Q: What does GGA-PBEsol give for double perovskite Sr2AlTaO6 (space group Fm-3m)?
A: The electron effective mass is 0.76 mₑ.

As measured, unstrained Ti2N (P42/mnm) has a volume of 12.37 Å³/atom (diffraction).
Q: What does HSE give for epsilon-Ti2N (-1.2% biaxial strain in the (100) plane)?
A: The V/N is 12 Å3/atom.